Experiment gives Ag2O4W (Fd-3m) a highest zone-centre phonon of 912 cm⁻¹ (powder, micro-Raman). PBE+U predicts that orthorhombic Ag2O4W in Pnn2 (remark: without LO-TO splitting) has a top zone-centre optical mode of 860 1/cm.
MS2 gives sulvanite Cu3S4V in P-43m (remark: without LO-TO splitting) a top zone-centre optical mode of 451 1/cm.
HSEsol predicts that monoclinic EuGeKS4 in P21 (remark: without LO-TO splitting) has a top zone-centre optical mode of 430 1/cm.
In the lab, Mn3O4 (I41/amd) shows a highest zone-centre phonon of 660 cm⁻¹ (tetragonal spinel, single crystal, 300 K, Raman scattering). BEEF-vdW predicts that Mn3O4 in I41/amd (remark: without LO-TO splitting) has a top zone-centre optical mode of 579 1/cm.
As measured, BAs (F-43m) has a highest zone-centre phonon of 698 cm⁻¹ (zinc blende, single crystal, 294 K, Raman spectroscopy). PBEsol predicts that cubic BAs in F-43m (remark: without LO-TO splitting) has a top zone-centre optical mode of 691 1/cm.
Experiment gives ITl (Pm-3m) a zone-centre TO phonon of 52 cm⁻¹ (CsCl type). PET-OMAD, harmonic, on a structure that the potential relaxed and DFT didn't gives CsCl-type ITl in Pm-3m (remark: without LO-TO splitting) a top zone-centre optical mode of 30 1/cm.
In the lab, Ga2S3 (Cc) shows a highest zone-centre phonon of 407 cm⁻¹ (powder, Raman scattering). BLYP gives monoclinic Ga2S3 in Cc (remark: without LO-TO splitting) a top zone-centre optical mode of 364 1/cm.
PBEsol predicts that 211 MAX phase AlCNb2 (remark: without LO-TO splitting) has a top zone-centre optical mode of 656 1/cm.
In the lab, FK (Fm-3m) shows a highest zone-centre phonon of 185.8 cm⁻¹. PBE0 predicts that carobbiite (FK) (remark: without LO-TO splitting) has a top zone-centre optical mode of 175 1/cm.
In the lab, ZnAl2O4 (Fd-3m) shows a highest zone-centre phonon of 758 cm⁻¹ (single crystal, Raman). r2SCAN predicts that ZnAl2O4 spinel in Fd-3m (remark: without LO-TO splitting) has a top zone-centre optical mode of 781 1/cm.
Experimentally, GaP (F-43m) has a highest zone-centre phonon of 366 cm⁻¹ (300 K, infrared reflectivity). BEEF-vdW predicts that zinc-blende GaP in F-43m (remark: without LO-TO splitting) has a top zone-centre optical mode of 342 1/cm.
In the lab, BaF2 (Fm-3m) shows a highest zone-centre phonon of 240.9 cm⁻¹ (fluorite, single crystal, 300 K, Raman spectroscopy). PBE+D3 predicts that cubic BaF2 in Fm-3m (remark: without LO-TO splitting) has a top zone-centre optical mode of 237 1/cm.
In the lab, H2MgO2 (P-3m1) shows a highest zone-centre phonon of 3698 cm⁻¹ (brucite, A2u O-H stretching mode, IR-active). r²SCANh gives brucite (H2MgO2) (remark: without LO-TO splitting) a top zone-centre optical mode of 3889 1/cm.
r2SCAN gives monoclinic IrNa2O3 in C2/m (remark: without LO-TO splitting) a top zone-centre optical mode of 577 1/cm.
Experiment gives IK (Fm-3m) a highest zone-centre phonon of 101 cm⁻¹ (film, far-infrared transmission). rev-vdW-DF2 gives B1 IK (remark: without LO-TO splitting) a top zone-centre optical mode of 105 1/cm.
As measured, Br6Cs4Pb (R-3c) has a highest zone-centre phonon of 126 cm⁻¹ (film, Raman spectroscopy). r²SCAN+rVV10 predicts that zero-dimensional perovskite Br6Cs4Pb in R-3c (remark: without LO-TO splitting) has a top zone-centre optical mode of 126 1/cm.